First-principles data

formula & symmetry & case & theory & remark & result & measured \\
\hline
CuPt-ordered Ga2AsSb & R3m & - & DFT (PBE) & doubtful & mean density of states in a window of roughly ±0.2 eV centred on E$_F$ 0.031 states/eV per atom & - \\
L10 NiCo & - & (110) surface plane, 6.9 Å film & DFT (PBEsol) & - & vacuum work function 4.9 eV & - \\
FeMnCl$_4$ & C2/m & 2D form, 1 layer & DFT (PBE) & - & vacuum work function 5.3 eV & - \\
MoWS$_3$Se & P3m1 & arsenic dopant on a selenium site ($\mathrm{As_{Se}}$), 1 in 4 & PBE+D3(BJ) & - & a-axis length 3.188 angstrom; length of lattice vector c 12.13 angstrom; doped-site bond distance d$_{avg}$, averaged over the 3 nearest neighbours 2.544 angstrom; atomic volume change ΔΩ/Ω$_0$ -0.745 % & - \\
Pb3SSeTe & P3m1 & (11-20) surface, 4.4 Å film & r2SCAN meta-GGA & doubtful: it includes the strain energy of another functional's geometry & E$_{surf}$ 0.2 J/m^2 & - \\
Ni$_3$CoSi$_8$ & Cmmm & neutral missing silicon atom ($\mathrm{V_{Si}}$) (next to 2 Co, 2 Ni and 6 Si), 24-atom cell & DFT (PBE) & - & average outward displacement of the defect's nearest neighbors -0.005 angstrom; maximum change in position of a host atom 0.060 angstrom & - \\
LiNbO3-type ZnGeO3 & R3c & - & PBE0 & - & calculated energy gap 4.3 eV & - \\
MnSb$_2$Se$_4$ & P-1 & neutral missing manganese atom ($\mathrm{V_{Mn}}$) (site 2 of 2), 28-atom cell & HSEsol & not the ground state & total spin magnetic moment of the cell 13.04 μ_B; largest on-site spin moment 4.396 μ_B & - \\
TiO2 & Pnma & - & DFT (PBEsol) & - & calculated minimum vertical band gap 3.361 eV & TiO2 (anatase, I41/amd): smallest direct gap 3.98 eV (experiment quoted from earlier work) \\
SnGeSb$_2$Te$_5$ & Cm & (010) surface plane, 12.4 Å film & DFT (PBE) & - & valence band maximum below the vacuum level 4.5 eV & - \\
Pt3Au & Pm-3m & - & WC & doubtful: it includes the strain energy of another functional's geometry & alloy formation energy referenced to the Fm-3m phases of platinum and gold 58.23 meV per atom & - \\
SnGeF$_4$ & P2$_1$ & - & rVV10 & - & hole eff. mass (directional harmonic avg.) 3.012 m_0 & - \\
Ga$_2$InP$_3$ & Imm2 & (010) surface plane, 5.9 Å film & DFT (PBEsol) & - & mean nearest-neighbour (NN) spacing 2.373 angstrom; separation of the film's two opposite outermost atomic planes 4.553 angstrom; separation of the closest pair of atoms 2.341 angstrom & - \\
ScTeCl & - & silicon dopant on a scandium site ($\mathrm{Si_{Sc}}$) in a sheet, under +1% of biaxial strain in its plane, 8.33% Si & DFT (PBEsol) & - & total spin magnetic moment of the cell 1 μ_B; largest on-site spin moment 0.208 μ_B & - \\
β-Ga$_2$Se$_3$ & - & - & PET-MAD-S 1.6+D3(BJ) (machine-learned potential) & - & V/N 25 Å³ per atom & volume 24.56 Å³/atom (diffraction) \\
InHg & R-3m & - & LAK & - & mean density of states in a window of roughly ±0.4 eV centred on E$_F$ 0.421 states/eV per atom & - \\
TiTa$_3$C$_4$ & Pm-3m & - & r2SCAN meta-GGA & doubtful & mean density of states in a window of roughly ±0.4 eV centred on E$_F$ 0.322 states/eV per atom & - \\
Li$_2$HCl & R-3m & (11-20) surface plane, 11.6 Å film & PW91 & - & electron affinity 1.8 eV & - \\
Nb$_2$Ti$_3$CN$_4$ & Cm & neutral missing niobium atom ($\mathrm{V_{Nb}}$) (next to 2 C and 4 N), 30-atom cell & r2SCAN meta-GGA & - & average outward displacement of the defect's nearest neighbors 0.038 angstrom; maximum change in position of a host atom 0.142 angstrom & - \\
zinc blende AlP & - & - & GFN1-xTB (tight binding) & - & V/N 21 Å³ per atom & - \\
In$_4$Se$_3$S & Cm & 2D form, 2 layers & DFT-LDA & - & hole eff. mass (directional harmonic avg.) 1.748 m_0 & - \\
InBAlAs3 (100) & Imm2, no. 44 & 5.7-Å-thick slab & r2SCAN meta-GGA & - & vacuum work function 4.7 eV & - \\
Bi$_3$SbSeTe$_5$ & Pm & 2D form, 1 layer & PBE+D3(BJ) & doubtful & valence band maximum below the vacuum level 5.3 eV & - \\
SnSi$_3$CGe$_3$ & Cm & (010) surface plane, 7.6 Å film & DFT (PBEsol) & doubtful: it includes the strain energy of another functional's geometry & E$_{surf}$ 0.9 J/m^2 & - \\
SiO$_2$ & I4$_1$/amd & (100) surface plane, 7.0 Å film & r2SCAN meta-GGA & - & electron affinity 2.2 eV & SiO2 (amorphous): electron affinity 0.9 eV (298 K) \\
CuPt-ordered In2AsSb & R3m & Hg substituting for In (next to 1 As and 3 Sb), 1 in 14 & DFT (PBEsol) & - & a-axis length 4.433 angstrom; length of lattice vector c 22.05 angstrom; doped-site bond distance d$_{avg}$, averaged over the 4 nearest neighbours 2.712 angstrom; atomic volume change ΔΩ/Ω$_0$ -0.461 % & - \\
TiSi & - & (010)-cut slab, about 8 Å thick, with Zr for the outermost Ti & r2SCAN meta-GGA & - & vacuum work function 3.3 eV & - \\
Ga$_5$W$_2$ & - & (100)-cut slab, about 14 Å thick, with Si for the outermost Ga & DFT (PBEsol) & - & vacuum work function 4.7 eV & - \\
wurtzite CdS & P6$_3$mc & - & DFT (PBE) & doubtful: it includes the strain energy of another functional's geometry & ΔE$_f$ -0.6 eV per atom & formation enthalpy -162 kJ/mol (α (hexagonal), 298 K) \\
GeSi$_2$N$_4$ & Pm & neutral missing germanium atom ($\mathrm{V_{Ge}}$) (site 2 of 2), 28-atom cell, from the pure elements & DFT (PBE) & - & defect formation energy 8.6 eV & - \\
GaBiTe$_3$ & C2/m & - & r2SCAN meta-GGA & - & volumetric mass density 7.064 g cm⁻³; mean nearest-neighbour (NN) spacing 2.873 angstrom; a-axis length 19.38 angstrom; b 4.223 angstrom; length of lattice vector c 7.814 angstrom; β (conventional cell) 103.4 deg & - \\
V$_2$NbC$_3$ & Immm & - & DFT (PBEsol) & - & volumetric mass density 6.690 g cm⁻³; mean nearest-neighbour (NN) spacing 2.083 angstrom; a-axis length 2.995 angstrom; b 4.261 angstrom; length of lattice vector c 8.979 angstrom; avg. distance from Nb to its 6 NNs 2.158 angstrom & - \\